Compound & Symmetry & System & Method & Remark & Result & measured \\
\hline
CNH$_{6}$F & R3m & - & HSE06+D3 & - & calculated direct gap E$_{g}$,dir 8.477 eV; hole eff. mass (directional harmonic avg.) 3.174 m₀ & - \\
SnPbO$_{3}$ & Pm$\bar{3}$m & on the lattice of PbTiO3 & PBEsol & - & calculated direct gap E$_{g}$,dir 2.875 eV & unstrained SnPbO3 (Fd-3m): band gap = 2.8 eV (powder, UV-vis diffuse reflectance) \\
CuNCO & P2$_{1}$/m & +0.75% biaxial strain in the (001) plane & GLLB-SC & - & calculated direct gap E$_{g}$,dir 5.423 eV & - \\
Al$_{4}$CO$_{4}$ & Cmc2$_{1}$ & +1% uniaxial strain along [100], other dimensions held & r²SCANh & - & calculated direct gap E$_{g}$,dir 5.104 eV; median of the optical transition energies 10.47 eV & - \\
ordered Ta$_{1.5}$Nb$_{0.5}$O$_{5}$ & Cm & -1.6% biaxial strain in the (001) plane & r2SCAN & - & calculated direct gap E$_{g}$,dir 2.929 eV & - \\
HfBa$_{2}$OS$_{3}$ & Immm & -0.5% biaxial strain in the (001) plane & HSE06 & - & calculated direct gap E$_{g}$,dir 2.588 eV; strain energy E$_{s}$ 0.859 meV atom⁻¹; average in-plane stress (tensile positive) -1.042 GPa & - \\
La$_{2}$GeBr$_{2}$ & P$\bar{3}$m1 & - & MVS & - & calculated direct gap E$_{g}$,dir 0.833 eV & - \\
rock-salt ZnS & - & -1.6% biaxial strain in the (001) plane & HSE06 & doubtful & calculated direct gap E$_{g}$,dir 3.310 eV & unstrained ZnS (sphalerite, F-43m): band gap = 3.6 eV \\
In$_{3}$YLa$_{2}$S$_{6}$ & C2/m & +1.5% biaxial strain in the (010) plane & MVS & - & calculated direct gap E$_{g}$,dir 1.879 eV & - \\
Bi6SeTe8 & P3m1 & - & HSE06 & - & calculated direct gap E$_{g}$,dir 0.736 eV & - \\
C$_{6}$H$_{11}$NSe$_{5}$ & P1 & at 4 GPa & HSE06+D3 & - & calculated direct gap E$_{g}$,dir 2.153 eV & - \\
AlCuTe$_{2}$ & P4$_{2}$/m & - & HSE06 & - & calculated direct gap E$_{g}$,dir 3.093 eV; hole eff. mass (directional harmonic avg.) 0.774 m₀ & AlCuTe2 (I-42d): band gap = 2.18 eV (single crystal, 80 K, absorption edge from transmission and reflection) \\